Computed values

monoclinic Al4Co4SiGe (C2/m, #12)
functional: HSE12
computed Eg: 0.0 eV

MgCdSSe (P3m1), at 1 GPa
functional: M06-SX
computed min. direct gap: 2.369 eV

hexagonal Al2Ag3Cd3 (P-62m, #189)
functional: r2SCAN
computed Eg: 0.0 eV

monoclinic AgCsC2 (C2/m, #12)
functional: PBEsol
remark: doubtful: it relaxed to a cell whose proportions differ from the given one's by over 8%
computed Eg: 2.2 eV

half-Heusler HfIrAs (F-43m)
functional: PBEsol
remark: without LO-TO splitting
maximum zone-center phonon frequency (no LO-TO splitting): 179 1/cm

hexagonal Ta2Ca4O9 (P63/m, #176)
functional: r2SCAN+D3(BJ)-ATM
ΔHf: -3.3 eV per atom

VPt (P4/mmm), +1% biaxial strain in the (001) plane
functional: LAK
volume per atom: 15 Å3/atom
lab value: unstrained VPt (P4/mmm): volume 14.08 Å³/atom (diffraction)

orthorhombic ordered Al0.8Ga0.2N (Immm, #71)
functional: PBEsol
volume per atom: 9 Å3/atom

orthorhombic AlRu3NbTi (Amm2, #38)
functional: HSE12s
average DOS within approximately ±0.2 eV of the Fermi level: 0.119 states/eV per atom

monoclinic CdK2Br2Cl2 (C2/m, #12), (001) plane strained biaxially by -0.75%
functional: PET-OMAD-S (machine-learned potential)
lowest optical phonon frequency at Γ (imaginary shown as negative): 50.97 1/cm

trigonal W2TaS2Se4 (P3m1, #156)
functional: optB88-vdW
remark: doubtful: it includes the strain energy of another functional's geometry
ΔHf: -0.6 eV per atom

Sr2CuZnO4 (P4/mmm), +2% biaxial strain in the (001) plane, other dimensions held
functional: r2SCAN
lowest optical phonon frequency at Γ (imaginary shown as negative): 16.86 1/cm

monoclinic ordered Cd0.5Hg0.5Se (Cm, #8)
functional: PBEsol+D3
remark: doubtful: this method may have relaxed the cell to another structure than the given one
lowest optical phonon frequency at Γ (imaginary shown as negative): 13.62 1/cm

Hg2Zn3CdSe6 (P1)
functional: PET-OMat-S (machine-learned potential)
transverse elastic wave velocity in the polycrystal: 1.812 km s⁻¹
θD from elastic constants: 201.7 K

Ca3SnTe4 (Pm-3m)
functional: SG4
bulk modulus K: 42 GPa

α-tin monosulfide (Pnma, #62), (100) plane strained biaxially by +1%
functional: PBEsol on HSE06 bands + spin-orbit coupling
isotropically averaged electron mobility μe at 300 K: 185.1 cm²/Vs
300 K electron mobility averaged within the strain plane: 207.2 cm²/Vs
electron mobility μ⊥ (perpendicular to the strained plane, T = 300 K): 140.8 cm²/Vs
hole mobility μh at 300 K (averaged over directions): 22.92 cm²/Vs
mean in-plane hole mobility at 300 K (plane of strain): 32.01 cm²/Vs
hole mobility μ⊥ at 300 K (perpendicular to the strain plane): 4.736 cm²/Vs
lab value: SnS (Pnma): electron mobility 8.3 cm²/(V s) (polycrystal, n-type, grain-boundary scattering present); unstrained SnS (Pnma): hole mobility 90 cm²/(V s) (295 K)

tetragonal Sc2La2Si2N (I4/mmm, #139)
functional: HSE06
average DOS within approximately ±0.2 eV of the Fermi level: 0.628 states/eV per atom
Voigt–Reuss–Hill shear modulus: 58.41 GPa
VRH Young's modulus: 143.3 GPa
elastic modulus C11: 187.1 GPa
elastic modulus C12: 61.62 GPa
elastic modulus C13: 33.87 GPa

hexagonal Al3PdAg2Zr3 (P-62m, #189)
functional: HSEsol
average DOS within approximately ±0.2 eV of the Fermi level: 0.330 states/eV per atom

monoclinic PdTe3Se2 (P2/m, #10)
functional: PBEsol
bulk modulus K: 46 GPa

tetragonal Al2Co3Ti (P4/mmm, #123)
functional: r2SCAN
remark: doubtful
lowest optical phonon frequency at Γ (imaginary shown as negative): 152.0 1/cm

monoclinic Ce3Li2NaS6 (C2/m, #12)
functional: PET-OMat-S (machine-learned potential)
transverse elastic wave velocity in the polycrystal: 2.359 km s⁻¹
θD from elastic constants: 273.1 K

tetragonal YBaSb (P4/nmm, #129), with the lattice vectors of BaCaSb
functional: PBEsol
Drude ħω_p (rms average over x, y and z): 2.121 eV
Drude ħω_p (ab-plane component): 2.033 eV
orientation-averaged ρλ product: 26.36 10⁻¹⁶ Ω m²
basal-plane resistivity scaling figure of merit (ρ0λ): 27.80 10⁻¹⁶ Ω m²
ρ × λ parallel to the c axis: 23.88 10⁻¹⁶ Ω m²

monoclinic CaGe2As2 (C2/m, #12)
functional: rVV10
lattice constant a: 6.963 Å
lattice parameter b: 4.025 Å
cell parameter along the c axis: 8.847 Å
mass density: 4.652 g cm⁻³
average nearest-neighbour interatomic distance: 2.721 Å
average nearest-neighbor distance around As (CN = 3): 2.650 Å

tetragonal In2AuAg3Y6 (I4mm, #107)
functional: SevenNet-0 (machine-learned potential)
ΔHf: -0.5 eV per atom